Calculated properties

NaInTe2 [P-3m1] was studied in DFT (PBEsol), where its cell volume per atom equals 29.7 Å^3/atom. In the lab, NaInTe2 (I4/mcm) shows a volume of 31.53 Å³/atom (diffraction).
Within mBEEF, RuRh2Pt [I-4m2] (+1.5% uniaxial strain along [001]) is found to have a cell volume per atom of 13.7 Å^3/atom.
Within DFT (PBEsol), Ag2YBa [P4/mmm] is found to have a cell volume per atom of 27.0 Å^3/atom.
Sn2Al3CoY3 [P-62m] was studied in MS-B86bl, where its cell volume per atom equals 21.4 Å^3/atom.